Sc$_{4}$Ni$_{2}$Ir (R$\bar{3}$m) | r2SCAN | CIE L*: 71 | a* value: 4 | CIELAB b*: -4 | chroma C*: 6
Nb2MoPd (P4/mmm) | r2SCAN | ε$_{1}$ at 633 nm: 7.8 | Im(ε) at 633 nm: 33
double half-Heusler Ti2FeNiSb2 (I-42d) | r2SCAN | 11 component of the elastic stiffness tensor in Voigt notation: 272 GPa | 12 component of the elastic stiffness tensor in Voigt notation: 85.5 GPa | 13 component of the elastic stiffness tensor in Voigt notation: 86.2 GPa | 33 component of the elastic stiffness tensor in Voigt notation: 276 GPa | 44 component of the elastic stiffness tensor in Voigt notation: 73.6 GPa | 66 component of the elastic stiffness tensor in Voigt notation: 69.0 GPa
Rb$_{3}$MnSc$_{2}$Se$_{6}$ (C2/m) | r2SCAN+rVV10 | 4p orbital population per Rb atom (occupied states): 6.0 | occupied Rb 4p band center relative to the valence band maximum: -11.25 eV | 3d orbital population per Mn atom (occupied states): 5.3 | occupied Mn 3d band center relative to the valence band maximum: -3.15 eV | 3d orbital population per Sc atom (occupied states): 1.6 | 4p orbital population per Se atom (occupied states): 5.0
Hg$_{3}$BeS$_{4}$ (I$\bar{4}$2m) | r2SCAN | shear modulus: 22.3 GPa | Young modulus: 60.2 GPa | Poisson's ratio ν: 0.35 | mass density: 6.84 g/cm³ | B: 66.8 GPa | universal anisotropy index A^U: 0.76
InCrTe$_{2}$ (P$\bar{3}$m1) | r2SCAN+rVV10 | N(E$_{F}$) including spin-orbit coupling: 0.33 per eV per atom
La6AsP4 (Cmcm) | r2SCAN+rVV10 | avg. Bader vol. (La): 25.0 Å^3 | avg. Bader vol. (As): 39.4 Å^3 | avg. Bader vol. (P): 32.2 Å^3
CrU$_{2}$S$_{6}$ (P2$_{1}$/c) | r2SCAN | shortest Cr–S bond length: 2.36 Å | shortest U–S bond length: 2.64 Å
Ag3In(IO3)6 (P-1) | r2SCAN | 5p orbital population per I atom (occupied states): 2.2 | occupied I 5p band center relative to the valence band maximum: -5.93 eV | 2p orbital population per O atom (occupied states): 4.9 | occupied O 2p band center relative to the valence band maximum: -3.34 eV
farringtonite-type MgCo$_{2}$(PO$_{4}$)$_{2}$ | r2SCAN+U | energy above hull (E$_{hull}$): 0.0 meV per atom | mass density: 3.45 g/cm³
C18H9F4NO2 (P-1) | r2SCAN+rVV10 | mean atomic volume: 10 Å3/atom
C$_{36}$H$_{30}$Br$_{2}$MnO$_{2}$P$_{2}$ (P1) | r2SCAN+rVV10 | average Bader charge of Mn: 1.41 e | average Bader charge of H: 0.07 e | average Bader charge of C: -0.15 e | average Bader charge of P: 3.21 e | average Bader charge of O: -1.54 e | average Bader charge of Br: -0.71 e
BaTi$_{4}$Se$_{8}$ (R$\bar{3}$m) | r2SCAN + spin-orbit coupling | magnetocrystalline anisotropy constant: -0.075 MJ/m³ | magnetocrystalline anisotropy energy: -0.041 meV per magnetic atom | spin magnetisation: 0.06 T
RhPdGaAl (P4mm) | r2SCAN | bare conduction-electron plasma energy E$_{p}$: 6.08 eV | minimum unscreened plasma energy over polarizations: 5.32 eV | lowest plasmon frequency: 19.01 eV | Q$_{LSP}$ (−ε′/ε″) at 633 nm: 0.32 | absorptance averaged over the solar spectrum in the opaque limit: 40 % | visible transmittance T$_{vis}$ at a film thickness of 10 nm: 45 %
La$_{2}$Au$_{4}$Ga$_{3}$Ge (P$\bar{4}$m2) | r2SCAN | mean atomic volume: 21 Å3/atom
LiCu$_{6}$Al$_{6}$ (Immm) | r2SCAN | intraband plasma frequency: 5.07 eV | RMS Fermi velocity: 6.34 ×10⁵ m/s | bulk resistivity × electron mean free path: 13.1 ×10⁻¹⁶ Ω m² | min. plasma freq.: 4.80 eV | ħω_p (max): 5.57 eV | best-axis ρλ: 11.7 ×10⁻¹⁶ Ω m²
Y$_{2}$RuO$_{6}$ (P2$_{1}$/c) | r2SCAN shifted to the HSE06 gap | long-wavelength refractive index: 2.63 | clamped-ion dielectric permittivity ε(∞): 6.90 | RI at 589 nm: 2.97 | Δn (long-wavelength limit): 0.309 | refractive-index anisotropy at 589 nm: 0.335 | direct-transition absorption onset at α = 1 × 10⁴ cm⁻¹: 1.41 eV
rhombohedral KIO$_{3}$ (R3m) | r2SCAN shifted to the HSE06 gap | ordinary refractive index at 589 nm: 2.02 | n (E ∥ c, λ = 589 nm): 1.81; vs observed: KIO3 (P1): refractive index = 1.8343 (at 589 nm, greatest principal value); KIO3 (triclinic, P1): refractive index = 1.828 (single crystal, at 500 nm, middle principal value)
Y6SnSe2S3 (C2/m) | r2SCAN | CIE L*: 65 | a* value: 5 | CIELAB b*: 4 | chroma C*: 6
YMg$_{2}$Cr$_{3}$S$_{8}$ (R$\bar{3}$m) | r2SCAN | shortest Mg–S bond length: 2.42 Å | shortest Cr–S bond length: 2.44 Å | shortest Y–S bond length: 2.67 Å
RbBiS$_{2}$ (R3m) | r2SCAN | r²SCAN energy gap without spin-orbit interaction: 1.69 eV; vs observed: RbBiS2 (R-3m): band gap = 1.36 eV (300 K, thermal gap)
AgHgPS$_{4}$ (Pc) | r2SCAN | shear modulus: 16.3 GPa | Young modulus: 42.3 GPa | Poisson's ratio ν: 0.30 | mass density: 4.97 g/cm³ | B: 33.8 GPa | universal anisotropy index A^U: 0.40
C7H8N4 (P21212) | r2SCAN+rVV10 | energy above hull (E$_{hull}$): 214 meV per atom | atomisation energy per atom: 4.83 eV/atom | mass density: 1.46 g/cm³
KCu2TaSe4 (Ama2) | r2SCAN+rVV10 | hole eff. mass (a direction): 0.59 m_e | hole effective mass along [010]: 2.3 m_e | m$_{h}$* (∥ c): 2.6 m_e